Simulation summary

At the HSEsol level, monoclinic KInS$_{2}$ in C2/c, #15 shows a theoretical band gap of 3.21 eV. At the rev-vdW-DF2 level, monoclinic Ba(IO$_{3}$)$_{2}$·H$_{2}$O in C2/c, #15 shows a formation energy of -1.14 eV per atom. As measured, it has a formation enthalpy of -316 kcal/mol for Ba(IO3)2(H2O) (298 K). According to r2SCAN+U, CaTi2O4-type magnesium chromite has a spin moment of Cr of 2.38 μB. In experiments on MgCr2O4 (I41/amd), the ordered moment is 1.63 μB (for Cr, neutron powder diffraction). According to r2SCAN, GdPd in Cmcm has a lattice constant a of 3.785 Å, a lattice constant b of 10.648 Å and a lattice constant c of 4.538 Å. When it is measured, a = 3.736, b = 10.55, c = 4.548 Å (diffraction, on the paper's own axes). According to SCAN, C15 Laves phase CeIr$_{2}$ has a spin moment of Ce of 0.39 μB. According to PET-OMAD, harmonic, on a structure that the potential relaxed and DFT didn't, chalcopyrite zinc tin phosphide (remark: without LO-TO splitting) has a highest zone-center phonon frequency of 346 cm⁻¹. According to MS2, orthorhombic K$_{2}$AgVS$_{4}$ in Fddd, #70 has a volume of 26.3 Å³ per atom. When it is measured, the volume is 26.18 Å³/atom (diffraction). According to r2SCAN0, oldhamite (calcium sulfide) has a volume of 23.1 Å³ per atom. Measurements on CaS (Fm-3m) find a volume of 23.03 Å³/atom (diffraction). According to r2SCAN, orthorhombic europium(III) fluoride has a cohesive energy of 5.20 eV per atom. At the r2SCAN0 level, orthorhombic I in Cmce shows an electronic permittivity of 5.68. According to revPBE+D3, orthorhombic lanthanum nickel carbide in Amm2, #38 has a formation energy of -0.25 eV per atom. According to r2SCAN, orthorhombic cesium tetrachloromercurate in Pnma, #62 has an elastic constant C33 of 11.1 GPa, an elastic constant C44 of 1.1 GPa and an elastic constant C66 of 2.2 GPa.